LDA run on tetragonal Cr2OSe (P-4m2, #115), NM calculation finished: lattice constant a = 3.132 Å, lattice constant c = 5.496 Å, density = 6.128 g/cm³, mean distance to the nearest neighbour = 1.959 Å
PBEsol run on monoclinic Mn2CoNi (P2/m, #10), biaxially strained by +1.2% in the (001) plane finished: lattice constant a = 4.235 Å, lattice constant b = 2.452 Å, lattice constant c = 4.233 Å, density = 9.119 g/cm³, mean distance to the nearest neighbour = 2.443 Å, shortest distance from Co to its first shell of neighbours = 2.443 Å
PBE run on Ho5Mn2B2C5 (Cmmm) finished: lattice constant a = 7.808 Å, lattice constant b = 14.67 Å, lattice constant c = 3.434 Å
rev-vdW-DF2 run on hexagonal TaMoS2Se2 (P-6m2, #187) finished: lattice constant a = 3.311 Å, lattice constant c = 12.56 Å, density = 6.950 g/cm³, mean distance to the nearest neighbour = 2.507 Å
PBE+D3(BJ) run on monoclinic ordered W0.5Mo0.5Te2 (Pm, #6) finished: lattice constant a = 6.298 Å, lattice constant b = 3.481 Å, lattice constant c = 13.40 Å, density = 8.934 g/cm³, mean distance to the nearest neighbour = 2.737 Å, β of the conventional cell = 90.31 °
PBE run on cubic TmFeGe3 (Pm-3m, #221) finished: lattice constant a = 6.305 Å
PBE run on rhombohedral PbSnO2 (R3m, #160) finished: lattice constant a = 3.820 Å, lattice constant c = 18.19 Å, density = 7.754 g/cm³, mean distance to the nearest neighbour = 2.235 Å
PBE+D3(BJ) run on hexagonal ordered W0.5Mo0.5O2 (P-6m2, #187) finished: lattice constant a = 2.823 Å, lattice constant c = 9.999 Å, density = 8.272 g/cm³, mean distance to the nearest neighbour = 2.043 Å
r²SCAN run on rhombohedral ScAlO3 (scandium aluminate) (R32, #155) finished: lattice constant a = 5.075 Å, lattice constant c = 13.58 Å, density = 3.944 g/cm³, mean distance to the nearest neighbour = 1.955 Å; vs observed: ScAlO3 (perovskite, Pnma): density = 4.28 g/cm³
r²SCAN run on orthorhombic cesium lead bromide, -1% strain applied along the [100] axis finished: lattice constant a = 9.750 Å, lattice constant b = 4.627 Å, lattice constant c = 16.99 Å, density = 5.024 g/cm³, mean distance to the nearest neighbour = 3.115 Å, shortest distance from Pb to its first shell of neighbours = 2.866 Å; vs observed: CsPbBr3 (orthorhombic perovskite, Pnma): a = 8.206, b = 8.258, c = 11.757 Å (300 K, Pbnm setting, powder XRD, on the paper's own axes); unstrained CsPbBr3 (orthorhombic, Pnma): density = 4.86 g/cm³
r²SCAN run on rhombohedral GeSi13 (R3, #146) finished: lattice constant a = 10.21 Å, lattice constant c = 9.453 Å, density = 2.555 g/cm³, mean distance to the nearest neighbour = 2.358 Å
PBE run on A-type yttrium oxide (P-3m1, #164), biaxially strained by +1% in the (0001) plane finished: lattice constant a = 3.705 Å, lattice constant c = 5.834 Å, density = 5.408 g/cm³, mean distance to the nearest neighbour = 2.294 Å, shortest distance from Y to its first shell of neighbours = 2.220 Å, longest distance from Y to its first shell of neighbours = 2.590 Å; vs observed: unstrained Y2O3 (bixbyite, Ia-3): density = 5.04 g/cm³